At the HSEsol level, Sn2O3 in P21/c shows a calculated E_gap of 2.52 eV.
According to r2SCAN, LaGaOSe2 in Pca21 has a calculated E_gap of 2.07 eV.
As measured, CaTa4O11 (P6322) has a band gap of 4.4 eV (powder). At the r2SCANh level, calciotantite (CaTa4O11) shows a calculated E_gap of 4.95 eV.
At the r2SCAN level, CaHo2ZrN4 in Fmm2 (remark: 4f levels left out) shows a calculated E_gap of 1.26 eV.
According to an optimally tuned hybrid with spin-orbit coupling, NaCdCl3 in Pnma has a calculated E_gap of 6.65 eV.
At the HSE06 level, Rb2Cd2Si2O7 in P-31m shows a calculated E_gap of 4.34 eV.
At the HSE06 level, NdAlGe in I41md (remark: 4f levels left out) shows a calculated E_gap of 0.00 eV.
According to r2SCANh, AgIn3Sb2Te2 in P-4m2 has a calculated E_gap of 0.53 eV.
At the HSE06 level, arsenopyrite-type FeAsTe shows a calculated E_gap of 1.55 eV.
Measurements on PbO (Pbcm) find a band gap of 2.7 eV (β-PbO massicot, orthorhombic). At the HSE06 level, β-PbO in Pbcm shows a calculated E_gap of 2.96 eV.
At the HSE06 level, LaHTe in P-6m2 shows a calculated E_gap of 2.46 eV.
According to DD-RSH-CAM with spin-orbit coupling, HgCd2S3 in Cc has a calculated E_gap of 1.92 eV.
According to HSE06, Ca3SbP in Pm-3m has a calculated E_gap of 1.22 eV.
According to r2SCAN, Ti7TaN8 in Fm-3m has a calculated E_gap of 0.00 eV.
As measured, B (β-rhombohedral, R-3m) has a band gap of 1.5 eV (approximate). According to HSE06, alpha-B in R-3m has a calculated E_gap of 2.10 eV.
According to HSE06, Cu3TaSe2S2 in Cmm2 has a calculated E_gap of 2.60 eV.
According to an optimally tuned hybrid with spin-orbit coupling, MgCd2ZnTe4 in I-4 has a calculated E_gap of 2.30 eV.
Experimentally, SbSeBr (Pnma) has a band gap of 1.84 eV (SbSI type). At the HSE06+D3 level, antimony selenobromide (SbSeBr) in Pnma shows a calculated E_gap of 1.81 eV.
According to r2SCAN, PdGeS in Pca21 has a calculated E_gap of 0.27 eV.
Measurements on VC (Fm-3m) find a band gap of 0 eV (NaCl type, a metal, no gap). According to r2SCAN, rock-salt vanadium monocarbide has a calculated E_gap of 0.00 eV.
At the HSE06+D3 level, magnesium cyanamide (MgCN2) in R-3m shows a calculated E_gap of 5.11 eV.
According to GW (G0W0@r2SCAN), Mg2VN3 in Cmc21 has a calculated E_gap of 3.35 eV.
At the DD-RSH-CAM with spin-orbit coupling level, MgHfN2 in I41/amd shows a calculated E_gap of 1.96 eV.
At the HSE06 level, Ga3AlBi4 in P-43m shows a calculated E_gap of 0.00 eV.
At the r2SCAN level, Zr4NbC5 in I4/mmm shows a calculated E_gap of 0.00 eV.
According to HSE06, apatite-type SVAP has a calculated E_gap of 5.66 eV.
According to r2SCAN, CrNiAs2 in P-3m1 has a calculated E_gap of 0.00 eV.
According to HSE06, SiTeSe in P21/c has a calculated E_gap of 2.47 eV.
According to G0W0 with spin-orbit coupling, SrNb2O4 in Pbcm has a calculated E_gap of 1.81 eV.
At the HSE06 level, HgCdO2 in C2/m shows a calculated E_gap of 1.96 eV.
Measurements on SrGeO3 (cubic perovskite, Pm-3m) find a band gap of 2.8 eV. According to HSE06, strontium germanate (SrGeO3) in P-1 has a calculated E_gap of 5.11 eV.
Experiment gives ThSe (Fm-3m) a band gap of 0 eV (a metal, no gap). At the r2SCAN level, thorium monoselenide (ThSe) in P4/nmm shows a calculated E_gap of 0.00 eV.